Calculated properties

| Compound | Symmetry | System | lab value | Theory | Remark | Result |
|---|---|---|---|---|---|---|
| gamma-Sn3N4 | - | - | - | DFT-PBEsol | - | formation enthalpy 0.05 eV per atom |
| SnPbO2 | P4mm | -3% biaxial strain in the (001) plane | - | DFT (LDA) | - | calculated band gap 0.25 eV |
| Pb4Ti2Sb2O13 | Imm2 | under biaxial strain of -1.5% in the (100) plane | - | DFT-PBE | doubtful | harmonic average of the effective mass of holes over crystal directions 0.864 m_e |
| Li2PtIn | F-43m | - | - | DFT-PBE | - | elastic stiffness constant C44 42.97 GPa; Poisson's ratio ν_H in the Hill approximation 0.367 |
| ordered HgS0.625Se0.375 | P3m1 | - | - | DFT-PBEsol | - | calculated density 7.756 g/cm^3; average nearest-neighbour interatomic distance 2.568 Å; lattice constant a 4.228 Å; c-axis length 27.69 Å; ⟨d⟩ from the Hg site to its 4 NNs 2.592 Å |
| Li2NbBiO6 | R3 | +1.2% biaxial strain in the (0001) plane | - | DFT-PBEsol | - | lattice constant a 5.404 Å; c-axis length 28.86 Å; calculated density 5.619 g/cm^3; average nearest-neighbour interatomic distance 1.969 Å; shortest Nb–neighbor distance in the first coordination shell 1.849 Å; longest Nb bond length in the first coordination shell 1.877 Å |
| ordered In0.2Ga0.6Al0.2As | C2 | C2-type order, 50% pairs of dissimilar atoms | - | MACE-MPA-0 (machine-learned potential) | - | mean atomic volume 24.8 A^3/atom |
| w-BN | - | - | BN (hexagonal (h-BN), P63/mmc): smallest direct gap = 6.4 eV (film, 300 K, photocurrent spectroscopy) | DFT-HSE06 | - | calculated min. direct gap 9.982 eV |
| ordered Zr0.5Ti0.5CoSi2 | Pm | under biaxial strain of +1% in the (100) plane | - | DFT-PBEsol | - | longest Co bond length in the first coordination shell 2.600 Å; lattice strain perpendicular to the (100) planes -0.794 % |
| Ge2Bi2STe4 | Cm | - | - | DFT (LDA) | - | mean atomic volume 30.0 A^3/atom |
| kappa-Co3AlC | Pm-3m | keeping the Co3ZnC lattice | - | DFT-PBE | - | magnetization M 0.00 μB per atom |
| Ga3AlAs4 | Pmm2 | -2% biaxial strain in the (100) plane | - | MS2 | - | harmonic average of the effective mass of holes over crystal directions 0.179 m_e |
| MnFePdNi | P4mm | +2.25% shear strain between [100] and [001] | - | DFT (LDA) | - | magnetization M 1.82 μB per atom |
| Ag3Cu3SnGe | Pmm2 | - | - | DFT-PBEsol | - | formation enthalpy 0.05 eV per atom |
| MoSeTe | P-6m2 | under biaxial strain of +2% in the (0001) plane | - | PBE+D3(BJ) | - | mean atomic volume 22.5 A^3/atom |
| InLiO | P4/mmm | under biaxial strain of +0.5% in the (001) plane | - | DFT-PBE | - | lowest zone-centre optic mode frequency (negative when imaginary) 73.01 cm⁻¹ |
| Y2InGaS6 | P-6m2 | at 4.5 GPa | - | DFT-r2SCAN | - | (V − V_0)/V_0 -5.037 % |
| ScFeGe | P-62m | non-spin-polarized | - | LAK | doubtful: it includes the strain energy of another functional's geometry | E − E_FM (reference started ferromagnetic) 783.5 meV per Fe atom |
| HfSSe | C2/m | - | - | PBE+D3(BJ) | - | harmonic average of the effective mass of holes over crystal directions 0.277 m_e |
| CoAuInBi | Pmn21 | - | - | DFT-PBEsol | - | mean atomic volume 19.9 A^3/atom |
| ordered SnS0.5Se0.5 | - | 2D sheet | - | PBE0@PBE | - | calculated min. direct gap 1.939 eV |
| SnPbSSe | Pmc21 | - | - | DFT (LDA) | doubtful | harmonic average of the effective mass of holes over crystal directions 0.112 m_e |
| Hg2BiCl | R3m | - | - | DFT-PBE | - | formation enthalpy -0.15 eV per atom |
| β-Si3N4 | P63/m | under biaxial strain of +1.6% in the (0001) plane | unstrained Si3N4 (Fd-3m): band gap = 4.85 eV (powder, soft X-ray emission and absorption) | PBE+D3 | - | calculated band gap 4.30 eV |